Computed values

CoNiFe<sub>6</sub> in Cmmm, shear strain of +2.25% between the [010] and [100] directions; PBEsol+DMFT; computed energy band gap: 0.00 eV
Cu<sub>2</sub>NF in I4<sub>1</sub>/amd; PBEsol; computed energy band gap: 0.00 eV
Cs<sub>4</sub>Mg<sub>2</sub>SnSi in Amm2; WC; computed energy band gap: 0.32 eV
W<sub>2</sub>Ta<sub>3</sub>Ni in P4/mmm, shear strain of +4.5% between the [001] and [100] directions; r2SCAN; computed energy band gap: 0.00 eV
Zn<sub>3</sub>STe<sub>2</sub> in P3m1; HSE06; computed energy band gap: 1.22 eV
Ag2FeSiS4 in Pc, spins 90° spiral; PBEsol; computed energy band gap: 0.00 eV
HoSb<sub>2</sub>O<sub>4</sub>Cl in P4/mmm; r2SCAN; computed energy band gap: 1.24 eV
Mn7Pb in Fm-3m; LDA; computed energy band gap: 0.00 eV
MnCo in Pm-3m, under uniaxial strain of +3% in the [001] direction; MS1; computed energy band gap: 0.00 eV
SrScAgTe<sub>3</sub> in C2/m; HSE06; computed energy band gap: 0.91 eV
W<sub>2</sub>Ru<sub>5</sub>Cu in Amm2; LDA; computed energy band gap: 0.00 eV
hexagonal La<sub>2</sub>O<sub>3</sub> in P-3m1, shear strain of +4.5% between the [1-100] and [0001] directions; DD-r2SCANH; computed energy band gap: 6.01 eV; vs experimental value: unstrained La2O3 (P-3m1): band gap = 5.34 eV (optical spectra)
C4H10 in P21/c, at 4 GPa; vdW-DF-cx; computed energy band gap: 7.65 eV
Cu<sub>2</sub>MgSnS<sub>3</sub>Se in Cc, in the unit cell of Cu<sub>2</sub>CdSnS<sub>3</sub>Se; r2SCAN; computed energy band gap: 0.00 eV
HfSn2Se6 in R-3; LDA (remark: doubtful: the gap is so narrow that the bands may be crossed or inverted); computed energy band gap: 0.10 eV
Cr5B3 in I4/mcm, +1.12% shear strain between [001] and [100]; HSE06; computed energy band gap: 0.00 eV; vs experimental value: unstrained Cr5B3 (I4/mcm): band gap = 0 eV (metallic, no gap)